How well do first-principles methods describe V2GeC (P63/mmc)?

Lattice constant a: calculated: DFT (PBEsol) 2.968 Å; RPBE 3.023 Å; rev-vdW-DF2 2.996 Å; DFT-LDA 2.949 Å; revPBE 3.017 Å; DFT (PBE) 3.003 Å; revTPSS 2.977 Å; vdW-DF-cx 2.981 Å; r2SCAN+rVV10 2.993 Å; MS2 2.99 Å; r2SCAN meta-GGA 3.001 Å; BEEF-vdW 3.006 Å; PBE0 2.985 Å; HSE06 hybrid DFT 2.992 Å | measured: 3 Å (MAX phase); 3.003 Å (powder XRD); 3.001 Å (Cr2AlC type); 2.999 Å (293 K, powder XRD)
Density: calculated: r2SCAN meta-GGA 6.6 g/cm³ | measured: 6.5 g/cm³; 6.49 g/cm³ (theoretical density from lattice parameters)
Bulk modulus: calculated: PBE0 218 GPa; DFT (PBE) 182 GPa; BLYP 157 GPa; revPBE+D3 210 GPa; SCAN 202 GPa; r2SCAN+rVV10 202 GPa; BEEF-vdW 178 GPa; RPBE 172 GPa; vdW-DF2 143 GPa; rVV10 173 GPa; DFT (PBEsol) 199 GPa; AM05 199 GPa; DFT-LDA 211 GPa; optB86b-vdW 189 GPa | measured: 165 GPa (MAX phase)
Lattice constant c: calculated: revPBE 12.28 Å; PBE0 11.86 Å; LAK 12.14 Å; DFT (PBE) 12.21 Å; r2SCAN+D3 11.98 Å; DFT-LDA 11.95 Å; rev-vdW-DF2 12.1 Å; rVV10 12.24 Å; HSE06 hybrid DFT 11.83 Å; HSEsol 11.74 Å; SCAN 11.96 Å; r2SCAN0 11.71 Å; r2SCAN meta-GGA 12.03 Å; DFT (PBEsol) 12.08 Å | measured: 12.25 Å (Cr2AlC type); 12.253 Å (powder, X-ray diffraction); 12.242 Å (293 K, powder XRD)
Resistivity at 300 K: calculated: phonons alone in r2SCAN, at 300 K 28.96 μΩ cm; DFT (PBEsol) 22.7 μΩ cm; r2SCAN meta-GGA 29.32 μΩ cm | measured: 21 μΩ cm (295 K); 36 μΩ cm (300 K)
Band gap: calculated: SCAN 0.00 eV; r2SCAN+D3(BJ)-ATM 0.00 eV; r2SCAN+SOC 0.00 eV; DFT-LDA 0.00 eV; MS-B86bl 0.00 eV; HSE06 hybrid DFT 0.00 eV; SOGGA11 0.00 eV; r2SCAN meta-GGA 0.00 eV; DFT (PBEsol) 0.00 eV; GAM 0.00 eV; vdW-DF3-opt1 0.00 eV; BLYP 0.00 eV; PBEsol+DMFT 0.00 eV; rSCAN 0.00 eV | measured: 0 eV (MAX phase, a metal, no gap)